CuNiF5 (#5) by r²SCAN+U => cell volume per atom 10.8 Å^3/atom
Na2Pd3S4 (Immm) by r²SCAN => cell volume per atom 19.3 Å^3/atom
BaAc2P2 (#139) by r²SCAN => cell volume per atom 37.9 Å^3/atom
K2CuMoF6 (P21/c) by r²SCAN+U => cell volume per atom 15.3 Å^3/atom
LiLaB2O5 (C2) by r²SCAN => cell volume per atom 11.2 Å^3/atom
TlFeS2 (Ima2) by r²SCAN => cell volume per atom 24.7 Å^3/atom; vs measured: TlFeS2 (C2/m): volume 23.69 Å³/atom (diffraction)
thallium monotelluride (#160) by vdW-DF-cx => cell volume per atom 36.4 Å^3/atom; vs measured: TlTe (I4/mcm): volume 32.37 Å³/atom (diffraction)
TlCu3Br4 (#121) by r²SCAN+rVV10 => cell volume per atom 24.9 Å^3/atom
LaScNi4 (F-43m) by r²SCAN => cell volume per atom 14.9 Å^3/atom
CmPS (Pnma) by r²SCAN+rVV10 => cell volume per atom 20.4 Å^3/atom
LuPdCuIn (#129) by r²SCAN => cell volume per atom 17.9 Å^3/atom
RbCuFeF7 (I4mm) by r²SCAN => cell volume per atom 15.8 Å^3/atom
Y3InB (#221) by r²SCAN => cell volume per atom 25.7 Å^3/atom
Li2ZrV2O5 (#2) by r²SCAN => cell volume per atom 9.6 Å^3/atom
AlIrS3 (#33) by r²SCAN+rVV10 => cell volume per atom 16.1 Å^3/atom
SrNi4ZnSi3 (Cmcm) by r²SCAN => cell volume per atom 14.6 Å^3/atom